DFT results

Compound  Symmetry  Theory  Remark  net spin moment [μ_B/atom]  observed
Cs3LaBi2Se6  C2/m  r2SCAN+rVV10  -  0.00  -
HgGeMoBr6  P4/nmm  r2SCAN+rVV10  -  0.00  -
PbNiO3  Fd-3m  DFT-r2SCAN  the magnetic order is undecided  0.20  -
Ta10Cu9F60  P-1  r2SCAN+U  the magnetic order is undecided  0.01  -
Si4CN4  P21  DFT-r2SCAN  -  0.00  -
KSrTaTcO6  Cmmm  DFT-r2SCAN  -  0.00  -
GaFe3O6  C2/c  DFT-HSE06  -  0.25  -
Cu2RuO3  P21/m  DFT-r2SCAN  the magnetic order is undecided  0.17  -
V2SF4  P4/nmm  DFT-r2SCAN  -  0.00  -
TaInN  Pmm2  DFT-r2SCAN  -  0.00  -
gallium arsenate  P21/c  r2SCAN+rVV10  -  0.00  -
hollandite Cr4KO8  -  DFT-r2SCAN  -  0.69  saturation moment per atom = 0.68 μB
TiTeF8  P21/c  r2SCAN+rVV10  -  0.00  -
Zn5CN2  P1  r2SCAN+rVV10  -  0.00  -
BiYO  Cmcm  r2SCAN+rVV10  -  0.00  -
LiCoPO4  Cc  DFT-HSE06  -  0.00  LiCoPO4 (olivine, orthorhombic, Pnma): saturation moment per atom = 0.5143 μB (along b, pulsed-field magnetization)